First-principles data

Compound & Space group & Case & Theory & Cell volume per atom [Å³ per atom] & experiment \\
\hline
Ag2MnO4Cl & P4/nmm & - & r2SCAN+rVV10 & 15.2 & - \\
CuMnI3 & C2221 & - & r2SCAN+rVV10 & 33.0 & - \\
TaV3P4 & P-3m1 & - & r²SCAN & 13.9 & - \\
Sr2IrVO6 & C2/m & - & r²SCAN & 11.7 & - \\
Li2WS4 & P-42c & - & r²SCAN & 30.6 & - \\
vacancy-ordered double perovskite Cs2GeCl6 & Fm-3m & - & GGA-PBE & 33.1 & volume 29.56 Å³/atom (diffraction) \\
2H-TaS2 & P63/mmc & spin-paired calculation & r2SCAN+rVV10 & 19.4 & TaS2 (P63/mmc): volume 19.18 Å³/atom (diffraction) \\
Ta6NiGe & Pm-3 & no spin & r²SCAN & 16.7 & - \\
Mg2AlB2 & R-3m & - & r²SCAN & 13.4 & - \\
Li2PtBr6 & P-31m & - & HSE06+D3 & 24.3 & - \\
Z phase (CrNbN) & - & - & GGA-PBEsol & 10.9 & volume 11.36 Å³/atom (diffraction) \\
SrLu2O4 & Fd-3m & - & r²SCAN & 15.8 & - \\
K2CrCl6 & Fm-3m & - & r2SCAN+U & 25.5 & - \\
Li3PtPb & P-6 & - & r²SCAN & 18.6 & - \\
PdSn2Bi & P-3m1 & - & r²SCAN & 25.9 & - \\
Hg2TiI6 & R-3 & - & vdW-DF3-opt2 & 35.4 & - \\
MnCrBr4 & P21212 & - & r2SCAN+U+rVV10 & 26.5 & - \\
Mn3IrN & P63/mmc & - & r²SCAN & 12.1 & Mn3IrN (Pm-3m): volume 11.98 Å³/atom (diffraction) \\
paraelectric Sn2P2S6 & - & - & r2SCAN+rVV10 & 23.0 & volume 22.66 Å³/atom (diffraction) \\
BaCr5Se8 & C2/m & - & GGA-PBE & 21.1 & - \\
K3CuTe2O9 & Cmcm & - & r²SCAN & 13.2 & - \\
Gd3ScS6 & Pmn21 & - & GGA-PBE & 21.2 & - \\
Li2PdI6 & P-31m & - & r2SCAN+rVV10 & 30.5 & - \\
CdFeO3 & P-1 & - & r2SCAN+U & 11.6 & - \\
ScSI & Pmmn & - & r2SCAN+D4 & 30.0 & - \\
TlErS2 & R-3m & - & r2SCAN+rVV10 & 25.2 & volume 25.43 Å³/atom (diffraction) \\
Rb2Hg3Te4 & Ibam & - & r²SCAN & 38.0 & - \\
Sc2Si & Pnma & - & r²SCAN & 20.4 & - \\
Mn2F5 & P21 & - & r2SCAN+U+rVV10 & 12.2 & - \\
PbEuTi2O6 & Cmmm & - & r²SCAN & 12.0 & - \\
TlIn2F7 & Cmmm & - & HSE & 15.6 & - \\
TlBa2TaO6 & I4/m & - & r²SCAN & 15.0 & - \\